Computed values

[HSE06] Pb3O2Br2 (No. 12): theoretical band gap = 2.3 eV
[r2SCANh] TaCd8Zn7Si16P32 (No. 82): theoretical band gap = 0.7 eV
[HSE06] Cu2GaBS4 (No. 82): theoretical band gap = 3.1 eV
[r²SCAN] La16CoO16Se3S8 (No. 8): theoretical band gap = 0.9 eV
[r²SCAN] PbYF5 (C2/c): theoretical band gap = 5.7 eV
[r²SCAN] hexagonal HoPdAl (remark: 4f levels left out): theoretical band gap = 0.0 eV
[HSE06] α-LiGaO2 (R-3m): theoretical band gap = 5.9 eV; vs lab value: LiGaO2 (Pna21): band gap = 5.6 eV (powder, optical band gap)
[HSE06] Ba5Ru2O9(O2) (No. 15): theoretical band gap = 2.7 eV
[r2SCANh] Sr2HfS4 (No. 55): theoretical band gap = 2.5 eV
[r2SCAN+U+rVV10] Ca2VO3 (No. 164): theoretical band gap = 2.3 eV
[HSE06] Al2Se2S (No. 44): theoretical band gap = 3.2 eV
[r2SCAN+U] CuNbO3F (No. 2): theoretical band gap = 2.2 eV